{"formula": "AlIr2Sc", "sg": "P4/mmm, no. 123", "xc": "LDA", "mean density of states in a window of roughly ±0.4 eV centred on E_F [states/eV per atom]": 0.183}
{"formula": "SbI3Br2Cl6", "sg": "P-1", "case": "at 3 GPa", "xc": "r²SCAN+D3(BJ)", "distance from Br to its farthest first-shell neighbor [Å]": 2.491, "volumetric strain [%]": -16.85}
{"formula": "LiGeSb", "sg": "P63mc", "xc": "MACE-MPA-0 (machine-learned potential)", "G_VRH [GPa]": 11.00, "VRH Young's modulus [GPa]": 29.32, "stiffness matrix element C11 [GPa]": 57.18, "stiffness matrix element C12 [GPa]": 24.07, "stiffness matrix element C13 [GPa]": 19.87, "stiffness matrix element C33 [GPa]": 32.68}
{"formula": "RuAl2", "sg": "I4/mmm", "xc": "r²SCAN+SOC", "mean density of states in a window of roughly ±0.4 eV centred on E_F [states/eV per atom]": 0.172}
{"formula": "ClNaO6Ra2", "sg": "Fm-3m, no. 225", "xc": "GGA-PBEsol", "G_VRH [GPa]": 45.15, "VRH Young's modulus [GPa]": 116.0, "stiffness matrix element C11 [GPa]": 138.5, "stiffness matrix element C12 [GPa]": 65.08, "stiffness matrix element C44 [GPa]": 51.85}
{"formula": "BSb2Ti6", "sg": "P-62m, no. 189", "xc": "rev-vdW-DF2", "formation enthalpy [eV per atom]": -0.55}
{"formula": "Sc2InYN4", "sg": "P2/m", "xc": "WC", "effective mass of electrons [mₑ]": 0.27}
{"formula": "rock-salt BaO", "sg": "Fm-3m", "expt.": "transverse speed of sound 2.43 km/s (rock salt, polycrystal), Debye temperature 291 K (NaCl type, from elastic constants)", "xc": "r²SCAN", "polycrystalline shear wave velocity [km s⁻¹]": 2.500, "Debye temperature Θ_D from the average sound velocity [K]": 299.6}
{"formula": "Cs2SnTe4Zn2", "sg": "C2/m, no. 12", "case": "on the lattice of Cs2Cd2SnTe4", "xc": "LDA", "theoretical band gap [eV]": 0.30}
{"formula": "Rh5Co", "sg": "P4/mmm", "xc": "GGA-PBEsol", "mean atomic volume [Å³/atom]": 13.0}
{"formula": "C3Lu2N6", "sg": "C2/m, no. 12", "expt.": "C3Lu2N6 (R32): volume 15.16 Å³/atom (293 K, diffraction)", "xc": "LDA", "mean atomic volume [Å³/atom]": 11.4}
{"formula": "GaInMg6Sr", "sg": "P4mm, no. 99", "xc": "PET-OMat-S (machine-learned potential)", "G_VRH [GPa]": 16.61, "VRH Young's modulus [GPa]": 43.02, "highest Γ-point phonon frequency of the simulation cell [cm⁻¹]": 239.2, "alloy formation enthalpy from the P4/mmm parent compounds SrMg6Ga2 and SrMg6In2 [meV atom⁻¹]": 3.537, "Hill-averaged Poisson ratio": 0.295, "polycrystalline longitudinal elastic wave velocity v_l [km s⁻¹]": 4.304}